Calculated properties

hexagonal ScFeGe (scandium iron germanide) (P-62m) (+0.5% (10-10) biaxial strain) was studied in PBE, where its electronic density of states near the Fermi level (within about 0.2 eV) equals 1.011 states/eV per atom, its spin polarization around the Fermi energy equals -47.81 %, its largest local spin magnetic moment μ<sub>spin</sub> equals 2.049 μ_B, its strain-induced change in total energy equals 0.313 meV atom⁻¹ and its mean biaxial stress (tension positive) equals 0.784 GPa. Experimentally, unstrained ScFeGe (hexagonal Fe2P-type, P-62m) has an ordered moment of 0.53 μB (single crystal, for Fe, 4 K, single-crystal neutron diffraction).
Within SevenNet-l3i5 (machine-learned potential), orthorhombic Mg<sub>3</sub>PAs (Pmm2) is found to have a bulk modulus B<sub>0</sub> of 53 GPa.
monoclinic ScGa<sub>3</sub>Al<sub>2</sub>N<sub>6</sub> (scandium gallium aluminum nitride) (Cm) was studied in PBE, where its cell volume per atom equals 11.8 A^3/atom.
Within rev-vdW-DF2, trigonal Ge<sub>2</sub>SbGaTe<sub>5</sub> (P3m1) (+2.4% biaxial (0001) strain at constant perpendicular cell length) (remark: doubtful: the k-mesh, or the interpolation on it, may be too coarse) is found to have an electronic density of states near the Fermi level (within about 0.2 eV) of 0.273 states/eV per atom.
fcc Cu was studied in PBE, where its c<sub>44</sub> equals 77.27 GPa, its ν<sub>VRH</sub> equals 0.340, its longitudinal sound velocity v<sub>l</sub> (polycrystalline) equals 4.844 km/s, its S-wave velocity of the polycrystalline material equals 2.384 km/s and its Debye characteristic temperature from elastic data equals 347.5 K. In experiments on it, the C44 is 75 GPa (cubic, single crystal, 298 K), the Poisson's ratio is 0.33 (polycrystal, cast), the longitudinal speed of sound is 4600 m/s (293 K), the transverse speed of sound is 2.325 km/s (polycrystal, 295 K) and the Debye temperature is 342 K (value at absolute zero).
Within r2SCAN, tetragonal PbFeO<sub>2</sub> (lead iron oxide) (P4/mmm) is found to have a cell volume per atom of 14.1 A^3/atom.
Within PBE+D3(BJ), monoclinic SnGeS<sub>2</sub>Se<sub>2</sub> (Pm) is found to have a shortest Se–neighbor distance in the first coordination shell of 2.561 Å and a distance from selenium to the furthest atom in its first coordination sphere of 2.677 Å.
trigonal CdMnSeTe (P3m1) was studied in MACE-MPA-0 (machine-learned potential), where its lowest ω<sub>opt</sub>(Γ) (< 0 if imaginary) equals 26.09 cm⁻¹.
Within r2SCAN, tetragonal Mn<sub>3</sub>Zn intermetallic (I4/mmm) (remark: doubtful: it includes the strain energy of another functional's geometry) is found to have a formation energy per atom of 0.04 eV per atom.
Within PBE, an isolated sheet of InS (indium sulfide) (strained -1% along both in-plane axes) is found to have a conduction band minimum below the vacuum level of 3.74 eV.
Within PET-OMAD-S (machine-learned potential), cubic Cu<sub>2</sub>Se (Fm-3m) is found to have a cell volume per atom of 15.6 A^3/atom. Measurements on Cu2Se (F-43m) find a volume of 16.60 Å³/atom (diffraction).
Within PBEsol, AuCu3-type YPt<sub>3</sub> is found to have an electronic density of states near the Fermi level (within about 0.2 eV) of 0.665 states/eV per atom, a mean Fermi velocity ⟨v<sub>F</sub>⟩ of 4.134 10⁵ m/s, a direction-averaged ω<sub>p</sub> of 5.007 eV and a mean ρ<sub>0</sub> × λ over crystal directions of 9.988 10⁻¹⁶ Ω m².